First-principles data

| Crystal | Symmetry | Case | Theory | Remark | Result | experimental value |
|---|---|---|---|---|---|---|
| Mg6ZnO7 | #139 | - | DFT-PBEsol | - | electron band mass 0.40 m0 | - |
| Ca3AuSn2 | #123 | - | r²SCAN+SOC | - | calculated bandgap 0.0 eV | - |
| Ti2WCu6 | #191 | - | EAM (force field) | - | Voigt–Reuss–Hill shear modulus 48.49 GPa; E_VRH 128.8 GPa; elastic stiffness c11 213.6 GPa; elastic stiffness c12 91.66 GPa; elastic stiffness c13 66.01 GPa; elastic stiffness c33 249.6 GPa | - |
| Rb2LiInBr2Cl4 | #2 | - | r²SCAN+D4 | - | direction-averaged optical dielectric constant 2.791; n_∞ (orientational average) 1.671 | - |
| YNiSi | P63/mmc | - | DFT-PBEsol | - | unit-cell edge length a 3.929 Å; unit-cell parameter c 7.917 Å; mass density 5.511 g cm⁻³; ⟨d_NN⟩ 2.516 Å | - |
| Ge2Si2C | #160 | +1.2% biaxial strain in the (0001) plane | DFT-r2SCAN | - | unit-cell edge length a 3.649 Å; unit-cell parameter c 44.89 Å; mass density 4.108 g cm⁻³; ⟨d_NN⟩ 2.148 Å; minimum distance from Si to its nearest neighbors 1.877 Å; maximum distance from Si to its first-shell neighbors 2.379 Å | - |
| SnGe2C | #160 | - | PET-OMat-S (machine-learned potential) | - | Voigt–Reuss–Hill shear modulus 47.84 GPa; E_VRH 118.9 GPa; elastic stiffness c11 152.0 GPa; elastic stiffness c12 45.73 GPa; elastic stiffness c13 30.82 GPa; elastic stiffness c33 175.1 GPa | - |
| Mg3CdO4 | #25 | - | DFT-r2SCAN | - | electron band mass 0.32 m0 | - |
| Al8CoPtNi2 | C2/m | - | LAK | doubtful: it includes the strain energy of another functional's geometry | ΔH_mix relative to Al4PtNi (Cmmm) and Al4CoNi (Cmmm) 32.81 meV/atom | - |
| MgCo3Mn6O16 | #156 | - | DFT-HSE06 | not the ground state | magnetic moment 1.0 μB per atom | - |
| LaZnHfAs3 | P21/m | - | DFT-r2SCAN | - | average bond length from Zn to its 6 closest atoms 2.597 Å | - |
| CsTiO6I | #149 | - | MACE-MPA-0+D3(BJ) (machine-learned potential) | - | min. optical phonon freq. at Γ (imag. as negative) 42.67 cm⁻¹ | - |
| wurtzite InAs | - | -4.5% biaxial strain in the (0001) plane | DFT (LDA) | - | cell volume per atom 26 A^3/atom | unstrained InAs (F-43m): volume 27.79 Å³/atom (diffraction) |
| MgAsSe2Br | #12 | - | DFT-r2SCAN | - | min. optical phonon freq. at Γ (imag. as negative) 44.24 cm⁻¹; lattice thermal conductivity (κ_xx + κ_yy + κ_zz)/3 at 300 K 1.607 W/m·K; orientation-averaged phonon thermal conductivity at 300 K for isotopically pure material 1.620 W/m·K | - |
| Cs2Na3LiAsP | #6 | - | DFT (LDA) | - | hole conductivity effective mass (directional harmonic mean) 1.004 m0; ΔH_mix relative to Cs2Na3LiAs2 (Pm) and Cs2Na3LiP2 (Pm) 2.319 meV/atom | - |
| InGaBAlP4 | #6 | - | DFT-HSE06 | without LO-TO splitting | highest optical phonon frequency at Γ 639 cm⁻¹ | - |